| formula | space group | method | result | observed |
|---|---|---|---|---|
| tetragonal Ga4V2Zr | I4/mmm | r2SCAN | density 7.34 g/cm³; states at Fermi level 0.28 per eV per atom | - |
| triclinic Li3O4RbSi | P-1 | r2SCAN | volume 11.9 Å³ per atom | - |
| orthorhombic B2C6Ca | Fmm2 | r2SCAN | density 2.17 g/cm³; energy above competing phases 42 meV/atom; cohesive energy 6.89 eV/atom | - |
| Pb5(AsO4)3Cl | P63/m | G₀W₀@r2SCAN, before the exciton | computed band gap by G0W0, before the exciton 4.95 eV | - |
| rhombohedral Se2TlY | R-3m | HSEsol | formation energy -1.56 eV per atom | - |
| orthorhombic Lu6Ni2Sn | Immm | PBE | net magnetic moment 0.00 μB per atom | - |
| trigonal AlMo2O8Rb | P-3 | r2SCAN | net magnetic moment 0.00 μB per atom | - |
| hexagonal Au3In | P6_3/mmc | r2SCAN | volume 18.4 Å³ per atom | Au3In (Pmmn): volume = 17.98 Å³/atom (diffraction) |
| Sc2Zr6In | P-6m2 | r2SCAN | bulk modulus 86 GPa | - |
| CaMg7Te16O40 | P222 | r2SCAN | electronic permittivity by r2SCAN 3.84 | - |
| tetragonal Co2Mn6N | I4/mmm | r2SCAN | largest atomic moment 3.11 μB; magnetisation 1.10 T; size of the spin polarisation at Fermi level 17 % | - |
| hexagonal MgNiP | P-6m2 | r2SCAN | volume 14.8 Å³ per atom | - |